DFT results

compound & space group & system & expt. & method & volume [Å³/atom] \\
\hline
Eu3 Hg1 O1 & #221 & - & - & r2SCAN meta-GGA & 24.9 \\
Ge2 La4 Sb1 & #122 & - & - & r2SCAN meta-GGA & 30.7 \\
příbramite (CuSbSe2) & Pnma & - & - & r2SCAN meta-GGA & 24.1 \\
Ga2 Sc3 Tc1 & #164 & - & - & r2SCAN meta-GGA & 18.0 \\
Ba24 O40 Si7 V1 & #119 & - & - & r²SCAN0 & 16.6 \\
C19 Sc15 & #128 & - & - & r2SCAN meta-GGA & 12.2 \\
Re3 Si5 U2 & #128 & - & - & r2SCAN meta-GGA & 16.5 \\
PbTeO3 & P21/m & - & PbTeO3 (C2/c): volume = 17.79 Å³/atom (diffraction) & r²SCAN+rVV10 & 16.8 \\
C1 Th2 & #166 & - & - & r²SCAN+D4 & 24.7 \\
Ca3 O13 V4 & #15 & - & - & r2SCAN meta-GGA & 15.0 \\
Ga1 N3 Ti4 & #194 & - & - & DFT (PBEsol) & 10.9 \\
Ca7 Mg1 O24 Ti8 & #119 & - & - & HSE06 hybrid DFT & 11.0 \\
Al16 Pd7 Zr6 & #225 & - & - & r2SCAN meta-GGA & 16.3 \\
Ce1 Pd1 Sn1 & #189 & - & Ce1 Pd1 Sn1 (Pnma): volume = 23.61 Å³/atom (diffraction) & r2SCAN meta-GGA & 23.4 \\
Hf2 Mo1 O6 & #14 & spin-restricted & - & r²SCAN+rVV10 & 11.9 \\
Al1 Fe6 Ge1 & #166 & - & - & r2SCAN meta-GGA & 12.0 \\